We ran vdW-DF-cx on In7P2As5 in R3m (remark: doubtful: it includes the strain energy of another functional's geometry) and found that its formation energy is -0.19 eV atom⁻¹.

We ran rev-vdW-DF2 on CaPd2As2P2 in Immm and found that its volume per atom is 21.4 Å3/atom.

When CaBi2HfO6 in R3 is calculated with r2SCAN, the formation energy is -2.41 eV atom⁻¹.

We ran HSE06 on Cd4MgSe2Te3 in Imm2 and found that its theoretical VBM–CBM gap is 1.64 eV.

We ran r2SCAN on zinc-blende cadmium selenide (+3% uniaxial strain parallel to [111]) and found that its ΔE vs. the undeformed cell is 4.610 meV atom⁻¹ and its stress along the uniaxial loading direction (positive for tension) is 1.841 GPa.

We ran r²SCAN+D3(BJ)-ATM on Ge8SiC in Imm2 ((001) biaxial strain, ε = -1.2%) and found that its theoretical VBM–CBM gap is 0.00 eV.

We ran B1WC on In5GaP4Sb2 in C222 (+1% uniaxial strain along [010]) and found that its theoretical VBM–CBM gap is 0.55 eV.

We ran LDA on ReTiMoS6 in P3m1 (remark: doubtful: it includes the strain energy of another functional's geometry) and found that its formation energy is -0.96 eV atom⁻¹.

We ran r2SCAN on RbHI2 in I4/mcm and found that its softest optical mode frequency at q = 0 (negative if unstable) is 23.15 cm-1, its direction-averaged optical dielectric constant is 3.178, its isotropically averaged refractive index n(λ → ∞) is 1.783 and its linear birefringence (e-ray index minus o-ray index) is -0.246.

We ran r2SCAN on Mg2Hg3S5 in R-3m and found that its formation energy is -0.69 eV atom⁻¹.

We ran rev-vdW-DF2+SOC on SrNiAu2 in R3m and found that its density of electronic states g(E) within roughly 0.2 eV on either side of the Fermi level is 0.552 states/eV per atom.

We ran PBEsol on Sc2SnSe in R-3m and found that its volume per atom is 21.6 Å3/atom.

When Hf2ZrSe6 in R-3 is calculated with rVV10 (remark: without LO-TO splitting), the highest optical phonon frequency at Γ is 217 cm-1.

When InAl3P2As2 in P-4m2 (+2% uniaxial strain along [110]) is calculated with PET-OMAD-S (machine-learned potential), the ΔE vs. the undeformed cell is 1.862 meV atom⁻¹ and the stress along the uniaxial loading direction (positive for tension) is 1.334 GPa.

When Pb2Sn2HgTe5 in Cm is calculated with LDA, the theoretical E_g^dir is 0.384 eV.

We ran PET-OMat-S (machine-learned potential) on Hg3Se2Te in Pmm2 (remark: without LO-TO splitting) and found that its highest optical phonon frequency at Γ is 155 cm-1.

We ran SevenNet-l3i5 (machine-learned potential) on W2CrSi2C5 in P3m1 and found that its volume per atom is 11.4 Å3/atom.

When HfZrAsP in R3m is calculated with HISS, the density of electronic states g(E) within roughly 0.2 eV on either side of the Fermi level is 0.077 states/eV per atom.

In the lab, HfSiO4 (I41/amd) shows a highest zone-centre phonon of 1018 cm⁻¹ (Raman spectroscopy). When scheelite-type HfSiO4 in I41/a is calculated with r2SCAN (remark: without LO-TO splitting), the highest optical phonon frequency at Γ is 900 cm-1.

We ran HISS on HfTeH2 in R3m and found that its single-crystal elastic constant C13 is 35.23 GPa, its single-crystal elastic constant C33 is 216.4 GPa, its single-crystal elastic constant C44 is 49.89 GPa, its Poisson's ratio (Hill) is 0.224, its v_L (polycrystal) is 4.518 km s⁻¹ and its S-wave velocity of the polycrystalline material is 2.695 km s⁻¹.

We ran HSE06 on Ru2ZnP in P4/mmm (remark: doubtful: it includes the strain energy of another functional's geometry) and found that its formation energy is -0.41 eV atom⁻¹.

When K4H2ClBr in P2/m (at 4 GPa) is calculated with PBEsol, the softest optical mode frequency at q = 0 (negative if unstable) is 51.09 cm-1, the direction-averaged optical dielectric constant is 2.833 and the isotropically averaged refractive index n(λ → ∞) is 1.683.

We ran PBEsol on CdZrSeO6 in P312 (using the CdTiSeO6 cell parameters) (remark: without LO-TO splitting) and found that its highest optical phonon frequency at Γ is 723 cm-1.

We ran WC on CsBrF2 in Pnnm (+1.5% biaxial strain in (010), no Poisson relaxation) and found that its ΔE vs. the undeformed cell is 1.422 meV atom⁻¹ and its average in-plane stress (tensile positive) is 0.535 GPa.

We ran PBEsol on Pt3Pd in I4/mmm (+3% biaxial strain in the (001) plane, other dimensions held) and found that its density of electronic states g(E) within roughly 0.2 eV on either side of the Fermi level is 1.926 states/eV per atom, its mean Fermi velocity ⟨v_F⟩ is 2.863 10⁵ m/s, its ΔE vs. the undeformed cell is 42.95 meV atom⁻¹ and its average in-plane stress (tensile positive) is 14.05 GPa.

We ran PET-OMAD-S (machine-learned potential) on Au2Cd in Immm (remark: without LO-TO splitting) and found that its highest optical phonon frequency at Γ is 132 cm-1.

When In2GaAlSb3As in P1 is calculated with PBEsol, the G_Hill is 26.10 GPa, the Hill-averaged Young's modulus is 66.70 GPa, the highest zone-center phonon frequency of the computed cell is 324.7 cm-1, the excess enthalpy over a mechanical mixture of Cm In3AlSb3As and Cm Ga3AlSb3As is 1.532 meV atom⁻¹, the Poisson's ratio (Hill) is 0.278 and the empirically predicted hardness H_V is 3.940 GPa.

When Pd3Se2 in R32 (under 10 GPa) is calculated with PBEsol (remark: without LO-TO splitting), the highest optical phonon frequency at Γ is 263 cm-1.

When AgAl2O3Cl in Cm is calculated with SevenNet-0 (machine-learned potential), the softest optical mode frequency at q = 0 (negative if unstable) is -33.14 cm-1.

When LiIn5 in P4/mmm is calculated with r2SCAN (remark: without LO-TO splitting), the highest optical phonon frequency at Γ is 264 cm-1.

When magnesium selenide (MgSe) in P4_2/mnm (+1.6% biaxial strain in (100), no Poisson relaxation) is calculated with r²SCAN+D3(BJ), the ΔE vs. the undeformed cell is 4.520 meV atom⁻¹ and the average in-plane stress (tensile positive) is 1.649 GPa.

When Ti2In in P6_3/mmc is calculated with PET-OMAD-S (machine-learned potential), the bulk modulus is 105 GPa.